DFT results

crystal, symmetry, system, theory, result, measured
Ni₂Si₂Th (001) surface, I4/mmm, without spin polarization, DFT-r2SCAN, surface energy 1.91 J/m², -
P₂S₆Sn₂, Cmc2₁, -, HSEsol, volume 25.5 Å³ per atom, P2S6Sn2 (P21/c): volume 22.66 Å³/atom (diffraction)